rhombohedral ordered FeGe0.25Si0.75 (#146) | PET-OMat-S (machine-learned potential) (remark: without LO-TO splitting) | highest zone-center phonon frequency 448 cm-1
hcp elemental tin, 1.5 GPa | GFN1-xTB (tight binding) | lowest optical phonon at the zone centre (negative if imaginary) 92.91 cm⁻¹
trigonal In2NSb (#156) | SevenNet-l3i5 (machine-learned potential) | volume 24.9 Å³/atom
monoclinic ordered Mg0.5Zn0.5S (#8), +2.4% biaxial strain parallel to (001) | MACE-MPA-0 (machine-learned potential) | volume 22.3 Å³/atom
monoclinic LaLuS8Ta2 (#8) | HSE06+D3(BJ) | calculated band gap 1.15 eV
Al2GaIn3Se4Te2, freestanding sheet, uniaxial ε = +0.75% along the shortest lattice translation | GGA-PBEsol | ionization energy 5.60 eV
ZrTi2N3 (I4/mmm) | optB86b-vdW | calculated band gap 0.00 eV
tetragonal perovskite lead(II) titanate, -2% biaxial strain parallel to (001) | GGA-PBEsol | volume 13.0 Å³/atom; vs experiment: unstrained PbTiO3 (P4mm): volume 12.66 Å³/atom (90 K, diffraction)
rhombohedral FeO3V (#161), +1.5% biaxial strain parallel to (0001) | r²SCAN | density of states within about 0.2 eV of the Fermi level 0.910 states/eV per atom | spin polarisation near the Fermi level 7.64 % | largest spin moment on one atom 3.885 μB | energy relative to the unstrained cell 4.791 meV/atom | mean in-plane stress, positive in tension 5.219 GPa
monoclinic ordered NiGe0.5Si0.5 (#11) | r²SCAN | density of states within about 0.2 eV of the Fermi level 0.273 states/eV per atom
monoclinic KLiMn3O6 (#5) | r²SCAN (remark: doubtful: the run may have ended in a false, metastable or unconverged electronic or spin state) | mean electron effective mass 3.09 m_e
tetragonal IrMn3N (#115) | GGA-PBEsol | density of states within about 0.4 eV of the Fermi level 0.588 states/eV per atom | largest spin moment on one atom 2.957 μB